α-GaN, biaxial ε_∥ = +1.5%, (0001) plane; MACE-MPA-0 (machine-learned potential); V/N: 12.0 Å³ per atom [measured: unstrained GaN (P63mc): volume 11.52 Å³/atom (diffraction)]
TaFePb2O6 (space group Fm-3m), uniaxially strained by +2% along [111]; GGA-PBEsol (remark: not the ground state); V/N: 12.8 Å³ per atom
MoWN2 (space group P3m1); PET-OMat-S (machine-learned potential); V/N: 10.2 Å³ per atom
Mn2ScInO6 (space group P-3m1), biaxial ε_∥ = -1.2%, (0001) plane; PET-OMat-S (machine-learned potential); V/N: 11.7 Å³ per atom
Co2Sc3Si3 (space group Cmcm); GGA-PBEsol; V/N: 15.2 Å³ per atom
GaB5N4P2 (space group Amm2), at 0.5 GPa; GFN1-xTB (tight binding); V/N: 12.4 Å³ per atom
W3MoS8 (space group Imm2), -1% uniaxial strain along [100]; PBE+D3(BJ); V/N: 17.3 Å³ per atom
Sn2CoCu2Ag3 (space group R3m); GGA-PBEsol; V/N: 16.0 Å³ per atom
CsCl-type ZnEr; GGA-PBEsol (remark: not the ground state); V/N: 21.6 Å³ per atom
Co2ZnS4 (space group Fd-3m); GGA-PBEsol; V/N: 15.2 Å³ per atom
O3-type RuNaO2, uniaxially strained by -4.5% along [0001]; PET-OMat-S+D3(BJ) (machine-learned potential); V/N: 10.5 Å³ per atom [measured: unstrained RuNaO2 (R-3m): volume 10.84 Å³/atom (diffraction)]
cubic TaKO3, biaxial ε_∥ = -1.6%, (001) plane; GGA-PBEsol; V/N: 12.4 Å³ per atom [measured: unstrained TaKO3 (Pm-3m): volume 12.69 Å³/atom (298 K, diffraction)]
δ′-Ti2N; GGA-PBEsol; V/N: 12.4 Å³ per atom [measured: volume 12.58 Å³/atom (diffraction)]
Sn2SeTe (space group P4/mmm), biaxial ε_∥ = +1.5%, (100) plane; r²SCAN; V/N: 30.5 Å³ per atom
CrPbSi (space group C2); SevenNet-l3i5 (machine-learned potential); V/N: 18.8 Å³ per atom
LiBTe2 (space group R3m); GGA-PBE; V/N: 23.8 Å³ per atom